Simulation summary

| Compound | Space group | Case | Functional | Remark | Calculated band gap [eV] | measured |
|---|---|---|---|---|---|---|
| MnCN2 | R-3m | - | revPBE0 | - | 4.43 | band gap 3.4 eV (powder, 295 K, N K-edge X-ray emission and absorption) |
| NaInO2 | R3m | - | HSEsol | - | 3.47 | NaInO2 (R-3m): band gap 3.9 eV (powder) |
| tetragonal Mg2ScCu | P4mm, No. 99 | - | DFT-HSE06 | - | 0.00 | - |
| rhombohedral La2CrNiO6 | R-3, No. 148 | - | PBEsol+SOC | - | 0.00 | - |
| hexagonal BaAgP | P-6m2, No. 187 | uniaxial strain ∥ [0001]: -4.5%, transverse dimensions constant | rSCAN | - | 0.31 | - |
| trigonal diphosphorus triselenide (P2Se3) | P-3m1, No. 164 | - | DFT (LDA) | doubtful: the gap is so narrow that the bands may be crossed or inverted | 0.04 | - |
| cubic magnesium orthosilicate (Mg2SiO4) | Fd-3m, No. 227 | - | M06-SX | - | 7.69 | Mg2SiO4 (forsterite, Pnma): optical gap 7.5 eV (single crystal, onset of absorption, possibly excitonic, band gap may be higher, optical transmission) |
| Y2C | P-3m1 | - | r2SCAN-L | - | 0.00 | Y2C (R-3m): band gap 0 eV (metallic, no gap) |
| GaAlN2 | Pmmn | +1.5% shear strain between [010] and [001] | DFT-HSE06 | - | 3.51 | - |
| orthorhombic In2GaAlP4 | Pmm2, No. 25 | - | DFT-PBEsol | - | 1.18 | Al0.25Ga0.25In0.5P (alloy, F-43m): band gap 2.25 eV (disordered alloy, at direct-indirect crossover composition) |
| Mg2Ge4Te2SSe3 | Cm | - | r2SCANh+SOC | - | 0.77 | - |
| cubic InGa3N4 | P-43m, No. 215 | -1% axial strain in the [110] direction | r2SCAN+rVV10 | - | 1.29 | In0.25Ga0.75N (alloy, wurtzite, P63mc): band gap 2.71 eV (film, spectroscopic ellipsometry) |
| rhombohedral SrTeSO6 | R3, No. 146 | - | DD-r2SCANH | - | 6.87 | - |
| PbSi7C2Ge6 | Imm2 | -0.8% uniaxial strain along [001] | BEEF-vdW | - | 0.00 | - |
| orthorhombic BaTl2Te4 | Cccm, No. 66 | - | TM | - | 0.00 | - |
| hexagonal yttrium disilicide (YSi2) | P6/mmm, No. 191 | +0.8% axial strain in the [0001] direction | MN12-SX | - | 0.00 | unstrained YSi2 (phase not stated): band gap 0 eV (metallic, no gap) |
| trigonal B4N2PAs | P3m1, No. 156 | pressurized to 12 GPa | GFN1-xTB (tight binding) | - | 0.65 | - |
| orthorhombic Al3AsSb2 | Pmm2, No. 25 | with the lattice vectors of Ga3AsSb2 | AM05 | - | 0.64 | - |
| 27R-silicon carbide | - | -1% axial strain in the [0001] direction | DFT-HSE06 | - | 2.91 | unstrained SiC (hexagonal, P63mc): band gap 3.0 eV (300 K) |
| orthorhombic Sr2CoO3 | Immm, No. 71 | - | DFT (LDA) | - | 0.00 | - |
| trigonal In7Sn2 | P-31m, No. 162 | - | r2SCAN+SOC | - | 0.00 | - |
| rhombohedral SrYAl3Ga | R3m, No. 160 | - | DFT-HSE06 | - | 0.00 | - |
| tetragonal Zr2PdH2 | I4/mmm, No. 139 | - | revTPSS | - | 0.00 | - |
| orthorhombic Mg3TaN3 | Cmcm, No. 63 | +1% isotropic strain within the (100) plane | DFT-r2SCAN | doubtful: the gap is so narrow that the bands may be crossed or inverted | 0.12 | - |
| cubic ZrNiCu4 | F-43m, No. 216 | - | HISS | - | 0.00 | - |
| monoclinic silicon (Si) | C2/m, No. 12 | +3% isotropic strain within the (001) plane | DFT-HSE06 | - | 0.61 | unstrained Si (phase not stated): band gap 1.1 eV (indirect, bulk) |
| monoclinic Sc2AlN3 | P21/m, No. 11 | - | M06-2X | - | 4.27 | - |
| monoclinic LuScSi2O7 | C2, No. 5 | - | DFT-HSE06 | - | 6.69 | - |
| rhombohedral MgHg2ZnSe4 | R3m, No. 160 | uniaxial strain ∥ [0001]: +2.4%, transverse dimensions constant | HISS+SOC | - | 1.09 | - |
| BaZnOS | P63mc | - | PBEsol+U | - | 2.40 | BaZnOS (Cmcm): optical gap 3.9 eV (give or take 0.3, at an unstated temperature, by diffuse-reflectance spectroscopy) |
| CaCo3SnGe | P-6m2 | - | DFT-HSE06 | - | 0.00 | - |
| rhombohedral V2Mo3 | R-3m, No. 166 | - | DFT-PBEsol | - | 0.00 | - |